Calculated properties

[BLYP] NiCuAl (I4mm, tetragonal): volume = 12.7 Å³/atom
[PBEsol] Hg2ZnTe3 (I-4m2, tetragonal) (remark: without LO-TO splitting): highest zone-center phonon = 169 cm-1
[PBEsol] MgZnO2 (P-6m2, hexagonal), ε_[1-100] = +1%, uniaxial: mean transverse strain = -0.396 %
[PBEsol on HSE06 bands + SOC] Zn2SSe (P-4m2), -1% biaxial strain in the (001) plane: electron mobility at 300 K (mean over directions) = 560.8 cm²/(V s), electron mobility at 300 K (in the strained plane, on average) = 560.6 cm²/(V s), electron mobility at 300 K (normal to the strained plane) = 561.2 cm²/(V s), hole mobility at 300 K (mean over directions) = 84.65 cm²/(V s), hole mobility at 300 K (in the strained plane, on average) = 95.20 cm²/(V s), hole mobility at 300 K (normal to the strained plane) = 63.54 cm²/(V s)
[HSE06] MgCdO2 (P4/mmm, tetragonal): calculated band gap = 1.88 eV
[r²SCAN] Mg2Si (Fm-3m, cubic), (110) in-plane biaxial strain of +1%: calculated smallest direct gap = 2.346 eV [measured: unstrained Mg2Si (Fm-3m): smallest direct gap = 2.17 eV (roughly, at 77 K, by reflectivity)]
[PBEsol] α-cristobalite SiO2 (P41212): hole mass (harmonic mean over directions) = 1.773 m_e, shear modulus (Hill average) = 39.76 GPa, Young's modulus (Hill average) = 61.27 GPa, elastic constant C11 = 52.31 GPa, elastic constant C12 = 2.99 GPa [measured: shear modulus = 39.1 GPa (α-cristobalite, 298 K, isotropic average), Young's modulus = 65.17 GPa (α-cristobalite, 298 K, isotropic aggregate average from single-crystal elastic constants), C11 = 59.4 GPa (Brillouin scattering), C12 = 3.8 GPa (single crystal, Brillouin scattering)]
[PBEsol] TaCo3 (Pm-3m), on the lattice of TaIr3: magnetic moment = 0.46 μB/atom